First-principles data

Q: What does PBE give for Ag1 Au1 In1 (space group #216) (remark: without LO-TO splitting)?
A: The highest phonon wavenumber at q = 0 (without LO–TO splitting) is 136 cm^-1.

Q: What does LDA give for PbMgSe2 (space group R-3m) (remark: doubtful: it includes the strain energy of another functional's geometry)?
A: The E_form is -0.87 eV per atom.

Q: What does r2SCAN give for NaCl-type InTe?
A: The N(E) within ~0.2 eV of E_F is 0.469 states/eV per atom and the average v_F is 9.650 10⁵ m/s.

Task: estimate the mBJ result for MgGeO2 (space group R-3m).
Answer: theoretical minimum direct energy gap 2.423 eV

Q: What does PBE+SOC give for L12 PdCu₃ (space group #221) (using the AuCu₃ cell parameters) (remark: doubtful)?
A: The average v_F is 6.243 10⁵ m/s.

Task: estimate the SCAN result for HfNiSn half-Heusler.
Answer: theoretical band gap E_g 0.50 eV
In the lab, it shows a band gap of 0.49 eV (roughly, above 200 K, from the activation of conduction, on a single crystal).

Q: What does GFN1-xTB (tight binding) give for Al4 As1 P3 (space group #215)?
A: The incompressibility is 70 GPa.

Task: estimate the LDA result for TlBiS2 (space group R-3m).
Answer: mean atomic volume 25.1 Å³ per atom
Measurements on it find a volume of 26.59 Å³/atom (295 K, diffraction).

Q: What does r2SCAN give for Ag2 Au1 Sb1 (space group #156)?
A: The N(E) within ~0.2 eV of E_F is 0.315 states/eV per atom, the polarization-averaged intraband plasma energy is 8.315 eV, the in-plane Drude plasma frequency is 8.751 eV, the free-carrier plasma energy in the c direction is 7.365 eV, the ρ_0λ averaged over transport directions is 9.596 10⁻¹⁶ Ω m² and the resistivity–mean free path product in the basal plane is 8.655 10⁻¹⁶ Ω m².

Task: estimate the PBEsol result for delafossite CuGaO₂ ((0001) biaxial strain, ε = +2.4%) (remark: doubtful).
Answer: lattice thermal conductivity κ_L along c at 300 K 32.30 W m⁻¹ K⁻¹ and average κ_L at 300 K (isotopically pure) 20.92 W m⁻¹ K⁻¹

Q: What does PET-OMAD-S (machine-learned potential) give for elpasolite Rb₂NaInF₆ (using the Cs₂NaInF₆ cell parameters)?
A: The polycrystalline longitudinal sound velocity is 3.537 km s⁻¹, the transverse sound velocity v_t of the polycrystalline aggregate is 2.076 km s⁻¹ and the Debye characteristic temperature from elastic data is 263.9 K.

Task: estimate the RPBE result for fluorite-type CoSi2 (space group Fm-3m) (-1% uniaxial strain along [001]).
Answer: resistivity–mean free path product in the basal plane 9.344 10⁻¹⁶ Ω m², bulk resistivity × MFP, c direction 9.673 10⁻¹⁶ Ω m², strain energy 0.502 meV atom⁻¹ and uniaxial stress (tension positive) -1.255 GPa

Q: What does PET-MAD-S 1.6 (machine-learned potential) give for Hf2TiN3 (space group P-3m1)?
A: The E_form is -1.93 eV per atom.

Task: estimate the PBE result for Os (space group #194) (under 4.5 GPa pressure).
Answer: resistivity–mean free path product in the basal plane 6.428 10⁻¹⁶ Ω m² and bulk resistivity × MFP, c direction 4.352 10⁻¹⁶ Ω m²

Q: What does LDA give for cubic Rb₂GeF₆?
A: The E_form is -3.06 eV per atom.

Q: What does AM05 give for Al1 Co2 Ta1 (space group #123)?
A: The mean atomic volume is 12.4 Å³ per atom.

Q: What does PBEsol give for Ag (space group Fm-3m)?
A: The isotropic Poisson ratio (VRH) is 0.364, the polycrystalline longitudinal sound velocity is 3.958 km s⁻¹, the transverse sound velocity v_t of the polycrystalline aggregate is 1.828 km s⁻¹ and the Debye characteristic temperature from elastic data is 240.1 K.
Experimentally, it has a Poisson's ratio of 0.367 (fcc), a longitudinal speed of sound of 3650 m/s (298 K), a transverse speed of sound of 1.61 km/s (polycrystal, 295 K) and a Debye temperature of 227 K (from the heat capacity).

Q: What does PET-OMat-S (machine-learned potential) give for Ga2 Lu1 Ni2 (space group #139)?
A: The G_H is 26.95 GPa, the Hill Young's modulus E_H is 74.82 GPa, the elastic stiffness coefficient c11 is 118.7 GPa, the elastic stiffness coefficient c12 is 102.7 GPa, the elastic stiffness coefficient c13 is 104.0 GPa and the elastic stiffness coefficient c33 is 157.2 GPa.

Q: What does PET-OMAD-S (machine-learned potential) give for H1 I3 Li4 (space group #221)?
A: The Debye characteristic temperature from elastic data is 231.3 K.

Task: estimate the GFN1-xTB (tight binding) result for zincblende SiC (uniaxially strained by +2% along [110]).
Answer: theoretical minimum direct energy gap 3.713 eV
In experiments on unstrained SiC (cubic, F-43m), the smallest direct gap is 6.0 eV (300 K).

Q: What does PBEsol give for delafossite PtCoO₂ (ε_biax = +4.5% in the (0001) plane, all other strains zero)?
A: The average nearest-neighbor distance is 1.956 Å, the shortest center-to-vertex distance in the Pt coordination polyhedron is 2.009 Å and the d_max from Pt to its first coordination shell is 2.009 Å.

Task: estimate the r2SCAN result for Au5 Sn1 (space group #155).
Answer: bulk resistivity × MFP, c direction 15.71 10⁻¹⁶ Ω m²

Q: What does PBEsol give for Na2Te (space group Fm-3m) (+0.8% uniaxial strain along [110])?
A: The mean atomic volume is 31.8 Å³ per atom.
As measured, unstrained Na2Te (Fm-3m) has a volume of 32.42 Å³/atom (diffraction).

Task: estimate the PW91 result for KF (space group Fm-3m) (+1.5% biaxial strain in the (001) plane).
Answer: strain energy 2.007 meV atom⁻¹ and mean in-plane stress σ_∥ (positive = tensile) 1.002 GPa